Computed values

NaSnAs (P63mc) by DFT-LDA (remark: doubtful: the gap is so narrow that the bands may be crossed or inverted) => calculated band gap 0.1 eV [experimental value: band gap = 0.65 eV (powder, diffuse reflectance)]
NbAg (P4/nmm) by hybrid DFT (HSE06) (remark: doubtful) => mean Fermi velocity 5.359 10⁵ m/s
ordered Sr<sub>0.75</sub>Ca<sub>0.25</sub>AuSb (Fmm2, orthorhombic) by hybrid DFT (HSE06) => energy of formation -0.9 eV per atom
ordered Rb<sub>0.25</sub>K<sub>0.75</sub>CuO (Imm2, orthorhombic) by r2SCAN+D4 => energy of formation -1.0 eV per atom
Be<sub>3</sub>CdSe<sub>3</sub>Te (R3m, rhombohedral) by DFT (PBEsol) => bulk modulus 65 GPa
PtSeTe (P2<sub>1</sub>/m, monoclinic) by rVV10 => lattice constant a 5.303 Å, lattice constant b 3.987 Å, lattice constant c 6.879 Å, density 9.172 g/cm³, mean distance to the nearest neighbour 2.637 Å, mean distance from Pt to its 6 nearest neighbours 2.668 Å
WNb<sub>2</sub>B<sub>6</sub> (R-3m, rhombohedral), on the lattice of Mo2WB6 by DFT (r2SCAN) => lowest optical phonon at the zone centre (negative if imaginary) 104.5 cm⁻¹
CV2 (P-3m1) by DFT (r2SCAN) => lattice constant a 2.877 Å, lattice constant c 4.502 Å, density 5.861 g/cm³, mean distance to the nearest neighbour 2.017 Å [experimental value: a = 2.9, c = 4.587 Å (Mo2C type), density = 5.75 g/cm³ (Mo2C type, x-ray)]
Al<sub>4</sub>Fe<sub>5</sub>Si (P4/mmm, tetragonal), +3% biaxial strain in the (110) plane, other dimensions held by PET-OMat-S (machine-learned potential) (remark: without LO-TO splitting) => top optical phonon 325 cm⁻¹
Y3Ru2In (P4/mmm) by DFT (r2SCAN) => lattice constant a 3.461 Å, lattice constant c 11.00 Å, density 7.357 g/cm³, mean distance to the nearest neighbour 2.988 Å, mean distance from Y to its 13 nearest neighbours 3.200 Å
BiTi<sub>2</sub>NaO<sub>6</sub> (R3, rhombohedral) by r2SCAN+D3(BJ)-ATM (remark: without LO-TO splitting) => top optical phonon 822 cm⁻¹
GaTi<sub>4</sub>Ge (P4/mmm, tetragonal) by DFT (PBEsol) => lowest optical phonon at the zone centre (negative if imaginary) 129.1 cm⁻¹, resistivity from phonons at 300 K (in the basal plane) 45.74 μΩ cm, resistivity from phonons at 300 K (along c) 78.74 μΩ cm, electron-phonon coupling constant λ 0.307, electrons' mean free path at 300 K 5.381 nm
ZnPdHfSi<sub>2</sub> (I-4m2, tetragonal) by DFT (PBEsol) => lowest optical phonon at the zone centre (negative if imaginary) 113.8 cm⁻¹, resistivity from phonons at 300 K (in the basal plane) 35.66 μΩ cm, resistivity from phonons at 300 K (along c) 44.74 μΩ cm, electron-phonon coupling constant λ 0.399, electrons' mean free path at 300 K 7.900 nm
diindium trisulfide (I4<sub>1</sub>md, tetragonal) by DD-r2SCANH => calculated smallest direct gap 3.711 eV [experimental value: In2S3 (β, tetragonal, spinel type, I41/amd): smallest direct gap = 2.03 eV]
AlGaNAs (P222<sub>1</sub>, orthorhombic), +2% biaxial strain in the (010) plane by DFT (r2SCAN) (remark: doubtful: the average over energy may be far from the value at the Fermi level itself, and can even change the other way) => density of states within about 0.2 eV of the Fermi level 0.123 states/eV per atom
BiNi<sub>2</sub>In<sub>4</sub>Ag<sub>2</sub>Sb<sub>3</sub> (C2, monoclinic) by r2SCAN+rVV10 (remark: doubtful: the cell and its end members may not have kept one structure) => energy of mixing from AgIn2NiBi2 and AgIn2NiSb2 in the F222 structure -6.095 meV/atom
BeSr<sub>2</sub>As<sub>2</sub> (Cmc2<sub>1</sub>, orthorhombic) by PET-OMat-S (machine-learned potential) => shear modulus (Hill average) 24.41 GPa, Young's modulus (Hill average) 60.75 GPa, Poisson's ratio (Hill average) 0.244, longitudinal speed of sound in a polycrystal 4.188 km/s, transverse speed of sound in a polycrystal 2.436 km/s, elastic Debye temperature 268.3 K
NbTaHfC<sub>2</sub> (Imm2, orthorhombic), +2% biaxial strain in the (001) plane, other dimensions held by DFT (PBEsol) (remark: without LO-TO splitting) => top optical phonon 633 cm⁻¹
tritin tetraoxide (P2<sub>1</sub>/c, monoclinic), +2% uniaxial strain along [001] by DFT-LDA => energy relative to the unstrained cell 1.597 meV/atom, uniaxial stress, positive in tension 1.750 GPa
Sc2AlGaW2O12 (P-3) by DFT (PBEsol) => bulk modulus 191 GPa
BiHgOSe (C2, monoclinic) by DFT (r2SCAN) (remark: without LO-TO splitting) => top optical phonon 461 cm⁻¹
TaRhAgCu (F-43m), on the lattice of TaRhCoCu by DFT (r2SCAN) => mean distance to the nearest neighbour 2.581 Å, mean distance from the Ag site to its 8 nearest neighbours 2.581 Å
AuCu5 (P4/mmm) by PBEsol+SOC => density of states within about 0.2 eV of the Fermi level 0.281 states/eV per atom
Cu<sub>8</sub>Co (I4/mmm, tetragonal) by PET-OMat-S (machine-learned potential) => bulk modulus 147 GPa
Ni<sub>2</sub>PdIrGe<sub>2</sub> (P4mm, tetragonal) by DFT (PBEsol) => density of states within about 0.2 eV of the Fermi level 0.416 states/eV per atom, shear modulus (Hill average) 57.42 GPa, Young's modulus (Hill average) 158.2 GPa, elastic constant C11 252.6 GPa, elastic constant C12 201.6 GPa, elastic constant C13 172.2 GPa
Cu2ZnI4 (I-42m), -1% uniaxial strain along [100] by evGW@r2SCAN => calculated smallest direct gap 3.453 eV [experimental value: Cu2ZnI4 (I-42m): band gap = 3.1 eV (film, optical absorption)]
Sc<sub>2</sub>MgB<sub>6</sub> (P6/mmm, hexagonal) by DFT (PBEsol) => resistivity at 300 K 15 μΩ cm
Ba4SbP (Cmcm) by TM (remark: doubtful: it includes the strain energy of another functional's geometry) => energy of mixing from Ba2Sb and Ba2P in the I4/mmm structure 27.49 meV/atom
PdRb<sub>2</sub>H<sub>6</sub> (Fm-3m, cubic), +0.8% uniaxial strain along [110] by DFT (r2SCAN) => static permittivity 5
YHfPt4Zn2 (P-6m2) by DFT (PBEsol) => density of states within about 0.2 eV of the Fermi level 0.394 states/eV per atom, shear modulus (Hill average) 53.21 GPa, Young's modulus (Hill average) 143.9 GPa, elastic constant C11 242.1 GPa, elastic constant C12 143.2 GPa, elastic constant C13 111.0 GPa
AlCsS<sub>2</sub> (Ama2, orthorhombic) by EV93 => mean electron mass 0.44 electron masses
Cd<sub>2</sub>BaRb<sub>2</sub>O<sub>4</sub> (C2/m, monoclinic), on the lattice of Cs2BaCd2O4 by DFT (r2SCAN) => lowest optical phonon at the zone centre (negative if imaginary) 49.61 cm⁻¹